{"compound": "arsenopyrite (iron arsenide sulfide)", "system": "(100) face, 5.2 Å slab", "method": "PBEsol", "remark": "doubtful", "WF [eV]": 4.6}
{"compound": "CoNiGeSi", "system": "(001) film, roughly 9 angstroms thick, using the ordered phase's crystallographic axes", "method": "r2SCAN", "WF [eV]": 4.5}
{"compound": "FeCo2", "system": "(0001) film, about 12 Å thick ({111} on the underlying cubic axes), with Pt for the outermost Co", "method": "RPBE", "WF [eV]": 4.9}
{"compound": "fcc palladium(111) surface", "system": "9.0 Å slab", "method": "WC", "WF [eV]": 5.4, "expt.": "work function 5.9 eV ((111) face)"}
{"compound": "Li3In(100) surface", "space_group": "I4/mmm, no. 139", "system": "4.2 Å slab", "method": "PBE", "WF [eV]": 3.2}
{"compound": "WMoSi4(100) surface", "space_group": "C2/m, no. 12", "system": "7.8 Å slab", "method": "PBE", "WF [eV]": 4.6}
{"compound": "IrCo2Ni(100) surface", "space_group": "P2_1/m, no. 11", "system": "10.3 Å slab", "method": "PBE", "WF [eV]": 4.7}
{"compound": "Co2Cu3", "space_group": "Immm", "system": "(001) surface, 12.6 Å film", "method": "PBEsol", "WF [eV]": 4.5}